DFT results

Within HSE06 hybrid DFT, lithium aluminum disulfide (LiAlS2) in Pna21 is found to have a theoretical minimum direct band gap of 5.38 eV.
LaAgCdP2 in P3m1 was studied in HSE06 hybrid DFT, where its theoretical minimum direct band gap equals 1.51 eV.
TaO2(ClO2) in P21 was studied in DFT (PBEsol), where its theoretical minimum direct band gap equals 2.25 eV.
K2PdC2 in P-3m1 was studied in HSE06 hybrid DFT, where its theoretical minimum direct band gap equals 2.31 eV. In the lab, K2PdC2 (P-3m1) shows a smallest direct gap of 2.55 eV (powder, diffuse reflectance).
RaCaPb2F8 in P4/mmm was studied in HSE06 hybrid DFT, where its theoretical minimum direct band gap equals 5.45 eV.
Within r²SCAN+rVV10, bismuth trifluoride (BiF3) in P-3m1 is found to have a theoretical minimum direct band gap of 4.67 eV.
Within HSE06 hybrid DFT, K2Dy3O(BO3)3 in Cm (remark: 4f levels left out) is found to have a theoretical minimum direct band gap of 5.18 eV.
thallium(I) arsenate (Tl3AsO4) in P63 was studied in HSE06 hybrid DFT, where its theoretical minimum direct band gap equals 3.58 eV and its theoretical band gap including spin-orbit coupling equals 3.29 eV.
aluminum telluride (Al2Te3) in Imm2 was studied in HSE06 hybrid DFT, where its theoretical minimum direct band gap equals 1.78 eV and its theoretical band gap including spin-orbit coupling equals 1.74 eV. Experimentally, Al2Te3 (hexagonal, P63mc) has a band gap of 2.2 eV. Experimentally, Al2Te3 (phase not stated) has a band gap of 2.4 eV.
Mn4SeS3 in P4/mmm was studied in HSE06 hybrid DFT, where its theoretical minimum direct band gap equals 2.75 eV.
Within HSE06 hybrid DFT, double perovskite Cs2NaBiBr6 is found to have a theoretical minimum direct band gap of 4.10 eV.
Within HSE06 hybrid DFT, K4HfTiO6 in Cm is found to have a theoretical minimum direct band gap of 5.43 eV and a theoretical band gap including spin-orbit coupling of 5.39 eV.
NbHSe2 in R3m was studied in HSE06 hybrid DFT, where its theoretical minimum direct band gap equals 2.51 eV.
bismuth tellurochloride (BiTeCl) in Pmmn was studied in HSE06 hybrid DFT, where its theoretical minimum direct band gap equals 1.03 eV. As measured, BiTeCl (P63mc) has a band gap of 0.77 eV (an absorption edge that doping may raise slightly, at 5 K, by infrared transmission, on thin flakes).
Within HSE06 hybrid DFT, Tl2SnO3 in Pnma is found to have a theoretical minimum direct band gap of 2.27 eV and a theoretical band gap including spin-orbit coupling of 2.14 eV.
Within HSE06 hybrid DFT, NaSH in P21/m is found to have a theoretical minimum direct band gap of 4.52 eV.
RbNbO2Br2 in Amm2 was studied in HSE06 hybrid DFT, where its theoretical minimum direct band gap equals 4.05 eV.
Within HSE06 hybrid DFT, Na2H(OH) in P21/m is found to have a theoretical minimum direct band gap of 5.16 eV.
Within HSE06 hybrid DFT, LuZrO3F in P21 is found to have a theoretical minimum direct band gap of 5.51 eV.
Within HSE06 hybrid DFT, Cu2ZnSnS4 in I-4 is found to have a theoretical minimum direct band gap of 1.34 eV.
Li3CuO2 in R-3m was studied in HSE06 hybrid DFT, where its theoretical minimum direct band gap equals 3.87 eV.
Within HSE06 hybrid DFT, chalcopyrite silver aluminum telluride is found to have a theoretical minimum direct band gap of 2.12 eV. In the lab, it shows a band gap of 2.27 eV (chalcopyrite, direct).
LiLaSnS4 in Ama2 was studied in HSE06 hybrid DFT, where its theoretical minimum direct band gap equals 3.47 eV.
Within HSE06 hybrid DFT, GaVO4 in I-4 is found to have a theoretical minimum direct band gap of 5.28 eV.
Within HSE06 hybrid DFT, antimony oxychloride (SbOCl) in Pnma is found to have a theoretical minimum direct band gap of 3.18 eV.
Within HSE06 hybrid DFT, Li2PbSe2 in P-3m1 is found to have a theoretical minimum direct band gap of 2.16 eV.
SnGeO3 in C2/m was studied in HSE06 hybrid DFT, where its theoretical minimum direct band gap equals 3.77 eV.
Within HSE06 hybrid DFT, SrCaCu4O4 in I-4m2 is found to have a theoretical minimum direct band gap of 2.96 eV.
NaAuSe in Pnma was studied in HSE06 hybrid DFT, where its theoretical minimum direct band gap equals 2.09 eV.
NaCaTaS4 in Pnma was studied in HSE06 hybrid DFT, where its theoretical minimum direct band gap equals 3.66 eV.
Li2MoO3(TeO3) in P-3 was studied in HSE06 hybrid DFT, where its theoretical minimum direct band gap equals 4.69 eV.
francium hydride (FrH) in Fm-3m was studied in HSE06 hybrid DFT, where its theoretical minimum direct band gap equals 2.75 eV.